Calculated properties

According to hybrid DFT (HSE06), rhombohedral Ni2O3 [R-3c, #167] has a net magnetization of 0.40 μB/atom.
At the AM05 level, monoclinic Cr2TiS4 (0 0 1) [C2/m, #12] (thickness t = 15.8 Å) shows a net magnetization of 0.54 μB/atom.
According to DFT (LDA), the (0001) surface of dhcp Co [P63/mmc] (18.2 Å film) has a net magnetization of 1.61 μB/atom.
At the DFT-PBE level, a (010)-cut slab of FeTe2 (roughly 9 Å in thickness, outermost Te sites occupied by S) shows a net magnetization of 0.05 μB/atom.
At the r2SCAN+rVV10 level, rhombohedral CoTiO3 [R-3, #148] shows a net magnetization of 0.60 μB/atom.
At the DFT-PBEsol level, orthorhombic Co2Ni2Cu (0 0 1) [Immm, #71] (thickness t = 12.4 Å) shows a net magnetization of 0.91 μB/atom.
At the DFT-PBE level, orthorhombic CrGeTe2 [Pnnm, #58] shows a net magnetization of 1.00 μB/atom.
According to DFT (r2SCAN), tetragonal KNi2S2 [I4/mmm, #139] (remark: doubtful) has a net magnetization of 0.46 μB/atom.
According to DFT-PBEsol, monoclinic MnReGe2 [P21, #4] has a net magnetization of 0.45 μB/atom.
At the DFT-PBE level, rhombohedral CoPd (10-10) [R-3m, #166] (thickness t = 4.6 Å) shows a net magnetization of 1.15 μB/atom.
According to DFT-PBE, a (001)-cut slab of MoNi (~11 Å thick ({001} of the parent tetragonal lattice), outermost Mo replaced by Mn) has a net magnetization of 1.09 μB/atom.
According to DFT (LDA), monoclinic Nb2TiVO8 [Cm, #8] has a net magnetization of 0.19 μB/atom.
According to DFT (LDA), the (100) surface of Fe2Ni3 [C2/m] (10.6 Å film) has a net magnetization of 1.40 μB/atom.
At the DFT-PBE level, a (100)-cut slab of TiSe (roughly 10 Å in thickness, outermost Se sites occupied by B) shows a net magnetization of 0.09 μB/atom.
According to DFT (r2SCAN), cubic Pb2NiWO6 [Fm-3m, #225] has a net magnetization of 0.20 μB/atom.
At the AM05 level, rhombohedral CoCu (11-20) [R-3m, #166] (thickness t = 7.4 Å) shows a net magnetization of 0.80 μB/atom.
According to DFT (LDA), the (111) surface of Co3Au [Pm-3m] (8.4 Å film) has a net magnetization of 1.28 μB/atom.
According to DFT-PBEsol, triclinic Na2LiNi3O6 (0 0 1) [P-1, #2] (thickness t = 12.4 Å) has a net magnetization of 0.25 μB/atom.
According to DFT-PBEsol, cubic CuNi3 (1 1 1) [Pm-3m, #221] (thickness t = 4.0 Å) (remark: doubtful) has a net magnetization of 0.41 μB/atom.
According to DFT-PBEsol, a (101)-cut slab of BaMn2P2 (roughly 11 Å in thickness, outermost P sites occupied by Sb) has a net magnetization of 0.70 μB/atom.
According to DFT-PBEsol, L12 Ni3Ga (1 1 1) (thickness t = 4.1 Å) has a net magnetization of 0.28 μB/atom.
At the rev-vdW-DF2 level, hexagonal MnSb (11-20) [P63/mmc, #194] (thickness t = 8.0 Å) shows a net magnetization of 1.56 μB/atom.
According to DFT-PBE, vacancy-ordered double perovskite Cs2MoCl6 (1 1 1) (thickness t = 18.4 Å) has a net magnetization of 0.22 μB/atom.
In the lab, FeCl2 (R-3m) shows a saturation moment per atom of 1.467 μB (single crystal, in a saturating field, 4.2 K, saturation magnetisation above the metamagnetic transition). According to PW91, 1T-FeCl2 [P-3m1, #164] has a net magnetization of 1.33 μB/atom.
At the DFT-PBEsol level, ilmenite-type NiTiO3 (0001) (thickness t = 18.1 Å) shows a net magnetization of 0.39 μB/atom.
According to DFT-PBE, a (110) film of VFe (about 10 Å thick, with Ti for the outermost V) (remark: doubtful) has a net magnetization of 0.09 μB/atom.
At the DFT-PBEsol level, the (100) surface of MnP [Pnma] (10.3 Å film) shows a net magnetization of 0.77 μB/atom.
According to DFT (r2SCAN), tetragonal VHf2NbO8 [I-4, #82] has a net magnetization of 0.17 μB/atom.
At the DFT-PBE level, cubic MnSe (0 0 1) [Fm-3m, #225] (thickness t = 7.7 Å) shows a net magnetization of 2.24 μB/atom.
According to DFT-PBE, hexagonal Ir2RhCo9 [P-62m, #189] has a net magnetization of 1.36 μB/atom.
At the DFT-PBEsol level, cubic Fe6ZnHgC2 [Fm-3m, #225] shows a net magnetization of 0.86 μB/atom.
At the DFT-PBEsol level, orthorhombic Mn4Pt5Ni7 [Cmm2, #35] (remark: doubtful) shows a net magnetization of 1.12 μB/atom.